1. indium gallium aluminum antimonide InGa2Al3Sb6 [Pmm2]: PET-OMAD-S (machine-learned potential) bulk modulus 49 GPa
2. Sn5GeAs6 [Cm]: BEEF-vdW formation energy from the elements -0.05 eV/atom
3. lanthanum aluminum silicide LaAl2Si2 [P-3m1]: r²SCAN density of states within about 0.2 eV of the Fermi energy 0.363 states/eV per atom
4. rubidium sodium lithium selenide RbNaLi2Se2 [P4mm]: PET-OMat-S (machine-learned potential) shear modulus (VRH average) 10.61 GPa, isotropic Young's modulus in the Voigt–Reuss–Hill (VRH) scheme 26.93 GPa, elastic stiffness c11 47.87 GPa, elastic stiffness c12 3.01 GPa, elastic stiffness c13 11.92 GPa, elastic stiffness c33 27.81 GPa
5. SrNiPtZn2 [Cmcm]: MACE-MPA-0 (machine-learned potential) bulk modulus 77 GPa
6. magnesium silver tin sulfide MgAg2SnS4 [I-42m]: r²SCAN+D3(BJ) electron effective mass 0.20 mₑ
7. zirconium silicide Zr3Si5 [P-62m]: HSE (remark: without LO-TO splitting) top zone-centre optical mode 434 cm^-1
8. silver thallium gallium oxide Ag2TlGaO4 [P-3m1]: r²SCAN ρ 8.250 g cm⁻³, average nearest-neighbor distance ⟨dNN⟩ 2.090 angstrom, unit cell dimension a 3.175 angstrom, lattice constant c 12.77 angstrom, average nearest-neighbor distance at the 6-coordinate Tl site 2.231 angstrom
9. Mg2MoO5 [Cmcm]: HSE ρ 3.949 g cm⁻³, average nearest-neighbor distance ⟨dNN⟩ 1.915 angstrom, unit cell dimension a 3.800 angstrom, unit cell dimension b 10.02 angstrom, lattice constant c 9.915 angstrom, Mo–neighbour distance averaged over the 6 closest atoms 1.906 angstrom
10. sodium lithium niobium sulfide Na2LiNbS4 [P-42m]: GGA-PBEsol (remark: without LO-TO splitting) top zone-centre optical mode 467 cm^-1
11. calcium lanthanum sulfide CaLaS2 [P4/mmm]: WC density of states within about 0.2 eV of the Fermi energy 0.325 states/eV per atom, average Fermi velocity 6.924 10⁵ m/s
12. SbNbO4 [Cmc21], biaxial ε∥ = -1.6%, (001) plane: HSE average volume per atom 13.8 Å³ per atom [measured: unstrained SbNbO4 (Pna21): volume = 13.47 Å³/atom (diffraction)]
13. Mg2ScZrAu2Ag2 [P-4m2]: GGA-PBEsol electrical resistivity at 300 K 28.0 μΩ·cm
14. CaInGaTe2S2 [P1]: r²SCAN ρ 4.266 g cm⁻³, average nearest-neighbor distance ⟨dNN⟩ 2.478 angstrom, unit cell dimension a 6.403 angstrom, unit cell dimension b 6.587 angstrom, lattice constant c 6.762 angstrom, average nearest-neighbor distance at the 4-coordinate Ca site 3.036 angstrom
15. Mn-Fe-Ni compound MnFe2Ni [R-3m]: optB88-vdW density of states within about 0.2 eV of the Fermi energy 1.238 states/eV per atom, average Fermi velocity 2.265 10⁵ m/s, near-EF spin polarization -21.81 %, maximum site-projected spin moment 2.746 μ_B
16. nickel gallium aluminum silicide Ni6Ga4AlSi [I4/mmm]: GGA-PBEsol softest optical mode frequency at q = 0 (negative if unstable) 94.46 cm^-1
17. Ti-Mo-Zn compound TiMoZn4 [P4/mmm]: OFR2 average volume per atom 14.2 Å³ per atom
18. cobalt hafnium niobium silicide Co4HfNbSi4 [Cmmm], uniaxial strain ∥ [100]: +0.8%: optB86b-vdW calculated electronic band gap 0.00 eV
19. MgTi2Au3 [P4/mmm]: r²SCAN softest optical mode frequency at q = 0 (negative if unstable) 57.52 cm^-1
20. CaPd2PAs [I4mm]: LDA (VWN) density of states within about 0.2 eV of the Fermi energy 0.385 states/eV per atom
21. alpha-WSnO4, biaxial ε∥ = +0.5%, (001) plane: DD-r²SCANH calculated direct gap Eg,dir 2.786 eV [measured: unstrained WSnO4 (β, P213): optical gap = 2.91 eV (powder, microcubes)]
22. lanthanum tantalum oxide LaTaO4 [C2/c]: HSE calculated electronic band gap 5.69 eV
23. Al5PAs4 [I-4]: PBE0 calculated direct gap Eg,dir 3.250 eV
24. In3SbTe2 [Immm]: PET-OMAD-S (machine-learned potential) formation energy from the elements -0.21 eV/atom
25. Ta2CO [P-3m1]: r²SCAN ab-plane electron-phonon resistivity at room temperature 47.85 μΩ·cm, phonon-limited resistivity along the c axis at room temperature 426.7 μΩ·cm, electron-phonon coupling strength λ 0.855, 300 K electron mean free path 2.578 nm
26. ZnAlPS [R3m], +2% biaxial strain in the (10-10) plane: r²SCAN average volume per atom 20.5 Å³ per atom
27. cesium gallium telluride CsGaTe2 [C2]: r²SCAN (remark: without LO-TO splitting) top zone-centre optical mode 240 cm^-1
28. Mg2ScWSO5 [P1]: HSE density of states within about 0.4 eV of the Fermi energy 0.232 states/eV per atom, Mg2ScWO6–Mg2ScWS6 mixing energy (R3 endmembers as reference) 61.86 meV atom⁻¹
29. manganese titanium fluoride MnTiF6 [Fm-3m], uniaxial [111] strain of +2%, laterally clamped: HSE calculated electronic band gap 4.14 eV
30. Mg-Au-Zn compound Mg3Au4Zn [P4/mmm]: PET-MAD-S 1.6 (machine-learned potential) shear modulus (VRH average) 26.46 GPa, isotropic Young's modulus in the Voigt–Reuss–Hill (VRH) scheme 71.53 GPa, elastic stiffness c11 93.31 GPa, elastic stiffness c12 73.11 GPa, elastic stiffness c13 74.34 GPa, elastic stiffness c33 94.57 GPa
31. Mg2Cd2ZnTe5 [R3m]: HSE unit cell dimension a 4.555 angstrom, lattice constant c 55.83 angstrom, ρ 4.852 g cm⁻³, average nearest-neighbor distance ⟨dNN⟩ 2.766 angstrom
32. strontium copper ruthenium germanide SrCuRuGe2 [I-4m2]: HSE calculated electronic band gap 0.00 eV